DFT results

Ti3ZrO8 (No. 10) was studied in PBE, where its lattice constant a equals 4.699 Å, its lattice constant b equals 3.056 Å, its lattice constant c equals 9.416 Å, its density equals 4.456 g/cm³, its mean distance to the nearest neighbour equals 1.991 Å and its β of the conventional cell equals 90.19 °.

Within LDA, MoVC2 (No. 166) (at 9 GPa) is found to have a density of states within about 0.2 eV of the Fermi level of 0.519 states/eV per atom and a mean Fermi velocity of 5.404 10⁵ m/s.

Within PBE, Zn3Mn (No. 221) (remark: not the ground state) is found to have a magnetic moment of 0.6 μB per atom.

ZnGeN2 (P3m1) was studied in PBE, where its lowest optical phonon at the zone centre (negative if imaginary) equals 117.5 cm⁻¹.

NbSiC2 (P3m1) was studied in optB86b-vdW, where its volume equals 12 Å³ per atom.

As measured, MgSiN2 (Pna21) has a band gap of 5.6 eV (X-ray emission and absorption). chalcopyrite MgSiN2 (I-42d) was studied in revPBE, where its theoretical band gap equals 3.5 eV.

Within PBE+rVV10L, SnCu2Ag (No. 31) (-0.5% biaxial strain in the (001) plane) is found to have a density of states within about 0.2 eV of the Fermi level of 0.284 states/eV per atom.

Experimentally, LaSe (Fm-3m) has a bulk modulus of 74 GPa (powder, synchrotron X-ray diffraction in a diamond anvil cell). rock-salt lanthanum monoselenide was studied in PBE, where its bulk modulus equals 69 GPa.